Calculated properties

1T-NiTe2 was studied in LAK, where its lattice parameter along the a axis equals 3.912 Å and its c-axis lattice parameter equals 5.939 Å. Experiment gives it a = 3.869, c = 5.308 Å (melonite, cadmium iodide type). rutile-type MgH2 was studied in r²SCAN, where its lattice parameter along the a axis equals 4.490 Å and its c-axis lattice parameter equals 3.000 Å. In experiments on it, a = 4.52, c = 3.025 Å (β, rutile type). SrMn2As2 (space group P-3m1, trigonal) was studied in vdW-DF3-opt2, where its lattice parameter along the a axis equals 4.172 Å and its c-axis lattice parameter equals 7.206 Å. Measurements on SrMn2As2 (P-3m1) find a = 4.306, c = 7.315 Å (X-ray diffraction). A15 Nb3Al was studied in r²SCAN, where its lattice parameter along the a axis equals 5.182 Å. Measurements on it find a = 5.18 Å (24.2 at.% Al).